PET-MAD-S 1.6 (machine-learned potential) gives ZnHfN2 (space group No. 141) a GH of 104.1 GPa, a Young's modulus E in the Hill approximation of 262.2 GPa, an elastic tensor component C11 of 411.1 GPa, an elastic tensor component C12 of 213.0 GPa, an elastic tensor component C13 of 125.5 GPa and an elastic tensor component C33 of 155.7 GPa. GGA-PBEsol gives Na2MnF6 (space group No. 162) (spins alternating (0001) planes) a V/N of 12.5 Å³ per atom. DFT-LDA gives Pb3Sb2O8 (space group C2/m) (+1.5% biaxial strain in the (001) plane) a computed band-gap energy of 1.73 eV. GGA-PBEsol gives ordered Zr0.5Ti0.5O2 (space group No. 109) (at 6 GPa) an orientationally averaged effective hole mass (harmonic average) of 1.974 mₑ. TPSS predicts that ordered Ba0.75Ca0.25O (space group No. 65) has an electron band mass of 0.52 mₑ. r2SCAN+D3(BJ) gives K6H2ClF3 (space group Cm) a computed band-gap energy of 4.08 eV. rev-vdW-DF2 predicts that ZrRe3S5Te3 (space group No. 156) has an average DOS within approximately ±0.4 eV of the Fermi level of 0.818 states/eV per atom. HSE06+D3 predicts that C6Al2Cl10N2S4 (space group P-1) (at 1.5 GPa) (remark: doubtful) has an electron band mass of 2.20 mₑ. GGA-PBEsol gives Cd2Hg3ZnS6 (space group No. 156) a V/N of 24.2 Å³ per atom. GGA-PBEsol predicts that FeAg2CuO4 (space group No. 10) has an average DOS within approximately ±0.2 eV of the Fermi level of 0.488 states/eV per atom, a spin polarization near the Fermi level of -52.58 % and a largest local spin magnetic moment μ_spin of 1.471 μB. AM05 gives alpha-quartz germanium dioxide (space group No. 152) (-1% uniaxial strain along [0001]) a V/N of 13.5 Å³ per atom. Measurements on unstrained GeO2 (P3221) find a volume of 13.53 Å³/atom (diffraction). GGA-PBEsol gives Fe3GaZn2 (space group No. 123) a largest local spin magnetic moment μ_spin of 2.239 μB and an orbital magnetic moment of the most magnetic element of 0.073 μB. WC gives MnFeGe (space group No. 194) (at 9 GPa) a total magnetic moment per atom of 0.87 μ_B/atom. mBJ gives ordered Al2Se2Te0.5S0.5 (space group No. 25) (+1.5% biaxial strain in the (100) plane) (remark: doubtful) an electron band mass of 0.32 mₑ. GGA-PBEsol gives Zn2SeO (space group No. 115) (remark: doubtful) an orientationally averaged effective hole mass (harmonic average) of 0.631 mₑ. GGA-PBEsol predicts that MgTaCo2 (space group No. 225) (on the lattice of MgTaRu2) has a ΘD (elastic) of 355.6 K.